First-principles data

SrB2PtO6 in R-3 by HSE06 hybrid DFT -> computed largest gap near EF 4.120 eV, computed HOMO-LUMO gap 4.120 eV
Sc3GeN in P4/mbm, (100) surface, 6.1 Å film by r2SCAN+SOC -> near-Fermi-level density of states (DOS, window half-width ≈ 0.2 eV) 1.041 states/eV per atom
Rb2KNaPb4Sb4 in Cm by r2SCAN meta-GGA -> formation energy per atom -0.41 eV/atom
NbVMo2B4 in Amm2 by DFT (PBEsol) -> Debye temperature from elastic constants 797.1 K
YSc4(110) in I4/m, 10.4 Å film by WC -> near-Fermi-level density of states (DOS, window half-width ≈ 0.2 eV) 2.126 states/eV per atom
Hf3Zr2S8Te2 in P-3m1, phosphorus-on-sulfur substitution (site 1 of 4), 1 in 32 by DFT-LDA -> near-Fermi-level density of states (DOS, window half-width ≈ 0.4 eV) 0.195 states/eV per atom
Zr6VTe2 in P-62m by DFT (PBEsol) -> near-Fermi-level density of states (DOS, window half-width ≈ 0.4 eV) 0.884 states/eV per atom
TaRhNi4 in F-43m by DFT (PBEsol) -> atomic volume 11.8 Å3/atom
ThIrAl(10-10) in P-62m, 6.2 Å film by SevenNet-0 (machine-learned potential) -> E_surf 1.14 J m-2
Ba2Sr2Pd in P4/mmm, neutral nitrogen interstitial defect, 30-atom cell by HSE06 hybrid DFT -> near-Fermi-level density of states (DOS, window half-width ≈ 0.4 eV) 0.640 states/eV per atom
Ir2Al8Ge(010) in C2/m, 21.4 Å film by r2SCAN+SOC (remark: doubtful: it includes the strain energy of another functional's geometry) -> E_surf 1.33 J m-2
TaMoS2Se2 in P2/m, nanosheet, 1 layer by r2SCAN+SOC (remark: doubtful: it includes the strain energy of another functional's geometry) -> formation energy per atom -0.94 eV/atom
Mg2SeTe in R3m, neutral native selenium interstitial, 52-atom cell, from the pure elements by PET-OMAD-S (machine-learned potential) -> defect formation energy 0.78 eV
Sc6Sb5Se in C2/m, (010) surface, 12.2 Å film by PET-OMAD-S (machine-learned potential) -> E_surf 1.13 J m-2
Mg2CdO3(010) in Cc, 5.0 Å film by r2SCAN+D3(BJ)-ATM -> ionisation energy 5.53 eV
Hf2VAuC in P4/mmm, neutral vanadium-site vacancy, 30-atom cell, from the pure elements by N12 (remark: doubtful: it includes the strain energy of another functional's geometry) -> defect formation energy 3.27 eV
Cs2SrZn2S4(010) in C2/m, 8.1 Å film by r2SCAN meta-GGA -> E_surf 0.52 J m-2
HfTaAu in P4/nmm by HSE06 hybrid DFT (remark: doubtful: it includes the strain energy of another functional's geometry) -> formation energy per atom -0.34 eV/atom
Ra2CaSeO6 in Fm-3m, neutral radium-site vacancy, 40-atom cell by DFT (PBEsol) -> net spin magnetisation per cell 1.991 Bohr magnetons, largest atomic spin magnetic moment 0.080 Bohr magnetons
AgCd2GaSe4 in Cm, (010) surface, 10.4 Å film by TM -> computed lowest direct band-gap energy E_dir 1.127 eV; vs experiment: bulk AgCd2GaSe4 (Pmn21): band gap 1.7 eV (293 K, optical absorption edge)
WS2O in P4/mmm by DFT (PBEsol) -> computed band gap Eg 0.00 eV
ZrVSb, slab model of the (100) surface, about 8 Å thick (on the ordered crystal's own axes), with P for the outermost Sb by r2SCAN meta-GGA (remark: doubtful) -> near-EF spin polarization 0.55 %, largest atomic spin magnetic moment 2.453 Bohr magnetons
Ni2GaS3(010) in Cc, 16.2 Å film by r2SCAN meta-GGA -> E_vac − EF 5.51 eV
AuCu3Sn2Bi2 in P3m1, neutral bismuth-site vacancy (next to 3 Au and 3 Cu), 32-atom cell by r2SCAN+SOC -> near-Fermi-level density of states (DOS, window half-width ≈ 0.4 eV) 0.388 states/eV per atom